DFT results

We ran vdW-DF2 on Na2AlBO4 in I-4 and found that its theoretical smallest valence-to-conduction band gap at the same k-point is 4.678 eV.
When Bi3SbSeTe5 in R3m ((0001)-plane biaxial strain: +3%) is calculated with HSE06+D3, the theoretical smallest valence-to-conduction band gap at the same k-point is 0.574 eV, the ΔE vs. the undeformed cell is 12.98 meV per atom and the average in-plane normal stress (+ tensile, − compressive) is 2.056 GPa.
We ran AM05 on Sr3SiO in Pnma and found that its theoretical smallest valence-to-conduction band gap at the same k-point is 0.297 eV. In experiments on Sr3SiO (Pnma), the band gap is 0.84 eV (powder, diffuse reflectance).
We ran GW (G₀W₀@r2SCAN) on C16H22O8 in P-1 (pressure: 2 GPa) and found that its theoretical smallest valence-to-conduction band gap at the same k-point is 5.228 eV.
When C5H13N3O3 in P-1 (-1% biaxial strain in the (001) plane) is calculated with HSE06+D3(BJ), the theoretical smallest valence-to-conduction band gap at the same k-point is 5.809 eV, the ΔE vs. the undeformed cell is 0.257 meV per atom and the average in-plane normal stress (+ tensile, − compressive) is -0.411 GPa.
We ran DD-RSH-CAM on Ca3Ga2O6 in I4/mmm and found that its theoretical smallest valence-to-conduction band gap at the same k-point is 5.546 eV and its median optical transition energy E_med is 12.02 eV.
We ran DD-RSH-CAM on ordered BeS0.5Se0.5 in I-42d and found that its theoretical smallest valence-to-conduction band gap at the same k-point is 4.120 eV.
We ran optB88-vdW on BaSbS2F in P2_1/c and found that its theoretical smallest valence-to-conduction band gap at the same k-point is 1.916 eV.
When iron trigallide in P4_2/mnm ([100] axis strained by +1.5%, remaining dimensions unchanged) is calculated with r2SCAN meta-GGA, the theoretical smallest valence-to-conduction band gap at the same k-point is 0.918 eV.
When SrCaMg4Al4N8 in P1 is calculated with GLLB-SC, the theoretical smallest valence-to-conduction band gap at the same k-point is 4.593 eV.
When HfPt2S3Se3 in P3m1 is calculated with DD-RSH-CAM+SOC, the theoretical smallest valence-to-conduction band gap at the same k-point is 1.416 eV.
We ran r2SCAN-L on ordered In0.2Al0.8P0.8Sb0.2 in R3m and found that its theoretical smallest valence-to-conduction band gap at the same k-point is 1.037 eV.
When InGaPAs in Cm is calculated with DFT (PBEsol) (remark: doubtful: the gap is so narrow that the bands may be crossed or inverted), the theoretical smallest valence-to-conduction band gap at the same k-point is 0.143 eV.
We ran HSE06 hybrid DFT on Ag5SbO4Se in P4/nmm and found that its theoretical smallest valence-to-conduction band gap at the same k-point is 1.174 eV.
When CH7N7O4 in Pc (-2% biaxial strain in the (001) plane) is calculated with HSE06+D3(BJ) (remark: doubtful: the cell isn't fully relaxed), the theoretical smallest valence-to-conduction band gap at the same k-point is 4.049 eV, the hole effective mass m_h* harmonically averaged over directions is 4.533 mₑ, the ΔE vs. the undeformed cell is 0.283 meV per atom and the average in-plane normal stress (+ tensile, − compressive) is -0.257 GPa.
We ran r2SCAN meta-GGA on C3HBrTe3 in P2_1/c (pressure: 4 GPa) and found that its theoretical smallest valence-to-conduction band gap at the same k-point is 1.072 eV.
When Ba2PbWO6 in C2/m is calculated with HSE06 hybrid DFT, the theoretical smallest valence-to-conduction band gap at the same k-point is 3.030 eV.
When lead monosulfide in P6_3mc (in the unit cell of PbSe) is calculated with r2SCAN+rVV10, the theoretical smallest valence-to-conduction band gap at the same k-point is 0.593 eV. In experiments on unstrained PbS (rocksalt, Fm-3m), the smallest direct gap is 0.41 eV (300 K).
We ran HSE06 hybrid DFT on K2Cd2STeSe in Cm ((001)-plane biaxial strain: +1.5%) and found that its theoretical smallest valence-to-conduction band gap at the same k-point is 2.194 eV, its ΔE vs. the undeformed cell is 1.123 meV per atom and its average in-plane normal stress (+ tensile, − compressive) is 0.484 GPa.
We ran r2SCAN meta-GGA on Li2CdPbO4 in P2/m and found that its theoretical smallest valence-to-conduction band gap at the same k-point is 1.231 eV.
When Lu2NbVO8 in C2 (at 4.5 GPa) is calculated with vdW-DF-cx, the theoretical smallest valence-to-conduction band gap at the same k-point is 2.597 eV.
We ran ωB97X on BeCdHgSe3 in P3m1 ((0001)-plane biaxial strain: -1%) and found that its theoretical smallest valence-to-conduction band gap at the same k-point is 5.605 eV.
When low-temperature monoclinic BaBiO3 in P21/c is calculated with HSE06 hybrid DFT, the theoretical smallest valence-to-conduction band gap at the same k-point is 1.749 eV.
We ran DFT-LDA on wurtzite zinc monoselenide in P6_3mc (-1.5% [11-20] uniaxial strain) and found that its theoretical smallest valence-to-conduction band gap at the same k-point is 0.971 eV. Experiment gives unstrained ZnSe (wurtzite, P63mc) a band gap of 2.8 eV (0 K, direct).